{"formula": "CoFe", "sg": "Imma", "xc": "MACE-MPA-0 (machine-learned potential)", "volume [Å³/atom]": 11.6, "measured": "CoFe (Pm-3m): volume = 11.66 Å³/atom (diffraction)"}
{"formula": "MoW5TiTa", "sg": "R3m", "xc": "PET-OMat-S (machine-learned potential)", "elastic constant C44 [GPa]": 91.12, "Poisson's ratio (Hill average)": 0.348, "longitudinal speed of sound in a polycrystal [km/s]": 4.772, "transverse speed of sound in a polycrystal [km/s]": 2.301, "elastic Debye temperature [K]": 303.8}
{"formula": "ZrHfSr2O6", "sg": "I4/m", "case": "-2% biaxial strain in the (110) plane", "xc": "DFT-PBE", "lattice constant c [Å]": 8.205, "density [g/cm³]": 6.566, "mean distance to the nearest neighbour [Å]": 2.171, "shortest distance from Zr to its first shell of neighbours [Å]": 2.055, "longest distance from Zr to its first shell of neighbours [Å]": 2.130, "strain normal to the (110) plane [%]": 1.182}
{"formula": "MoW2O9", "sg": "P4/mmm", "xc": "rSCAN", "theoretical smallest direct gap [eV]": 0.790}
{"formula": "Ti3NbO8", "sg": "P2/m", "case": "+1% biaxial strain in the (010) plane", "xc": "WC", "theoretical band gap [eV]": 0.00}
{"formula": "CoAgAl2", "sg": "P4/mmm", "case": "-3.6% biaxial strain in the (001) plane", "xc": "DFT-r2SCAN", "density of states within about 0.2 eV of the Fermi level [states/eV per atom]": 0.295, "mean Fermi velocity [10⁵ m/s]": 7.480, "spin polarisation near the Fermi level [%]": 35.05, "largest spin moment on one atom [μB]": 0.530}
{"formula": "ThHf2O6", "sg": "C2/m", "xc": "DFT-r2SCAN", "mean distance from the Hf site to its 6 nearest neighbours [Å]": 2.087}
{"formula": "Sn2CaPbO6", "sg": "P4/mmm", "case": "at 16 GPa", "xc": "PET-MAD-S 1.6 (machine-learned potential)", "volume [Å³/atom]": 12.2}
{"formula": "FeNi", "sg": "R-3m", "xc": "PW91", "density of states within about 0.2 eV of the Fermi level [states/eV per atom]": 0.908, "mean Fermi velocity [10⁵ m/s]": 3.436, "spin polarisation near the Fermi level [%]": -60.05, "largest spin moment on one atom [μB]": 2.556, "measured": "Fe0.5Ni0.5 (alloy, Fm-3m): ordered moment = 2.54 μB (single crystal, for Fe, 300 K, disordered, neutron scattering)"}
{"formula": "Cr4ZnSiC2", "sg": "P-6m2", "xc": "SevenNet-l3i5 (machine-learned potential)", "formation energy [eV/atom]": -0.20}
{"formula": "AlB5N4P2", "sg": "P3m1", "xc": "DFT (LDA)", "hole mass (harmonic mean over directions) [m_e]": 0.487}
{"formula": "Al5YN6", "sg": "P4/mmm", "xc": "DFT (LDA)", "volume [Å³/atom]": 9.4}
{"formula": "ordered Hf0.25Ti0.75O2", "sg": "Cmmm", "case": "-0.75% biaxial strain in the (010) plane", "xc": "DFT-PBEsol", "theoretical smallest direct gap [eV]": 2.094}
{"formula": "Ag5As", "sg": "R32", "case": "-1.6% biaxial strain in the (0001) plane", "xc": "PET-OMAD-S (machine-learned potential)", "volume [Å³/atom]": 16.6}
{"formula": "Eu2GaAl3", "sg": "R-3m", "xc": "DFT-PBEsol", "volume [Å³/atom]": 20.6}
{"formula": "ZrSSe", "sg": "P3m1", "xc": "PBE+D3(BJ)", "theoretical smallest direct gap [eV]": 1.205}